DFT results

## NiPd2Zn (Fm-3m), on the lattice of NiAu2Zn
HSE06 results
calculated electronic band gap: 0.00 eV

## Al2B3N4Sb (Imm2, orthorhombic)
HISS results
calculated electronic band gap: 0.00 eV

## Sr2CaTe3 (P-3m1, trigonal)
WC results
calculated electronic band gap: 1.61 eV

## K3Ta2SbO9 (P-3m1)
r2SCAN+D3(BJ)-ATM results
calculated electronic band gap: 3.61 eV

## PbCdSn2Se4 (C2/m, monoclinic)
HSE06 results
calculated electronic band gap: 0.74 eV

## RaMg2S3 (Immm, orthorhombic)
revM06 results
calculated electronic band gap: 4.56 eV

## ZrOsSi (P-62m)
HISS results
calculated electronic band gap: 0.00 eV
experiment: ZrOsSi (Pnma): band gap 0 eV (a metal, no gap)

## Sc3Cu2Zn (P4/mmm, tetragonal), -0.5% uniaxial deformation along [110]
HSE06 results
calculated electronic band gap: 0.00 eV

## Sr2MgCrO6 (I4/m)
HSE06 results
remark: doubtful
calculated electronic band gap: 1.38 eV

## Be2Mg2Se3Te (R3m, rhombohedral)
HSE06 results
calculated electronic band gap: 1.98 eV

## Zr3RhAl3Ge2 (P-62m)
HSE06 results
calculated electronic band gap: 0.00 eV

## NbMoB2 (Amm2)
LDA results
calculated electronic band gap: 0.00 eV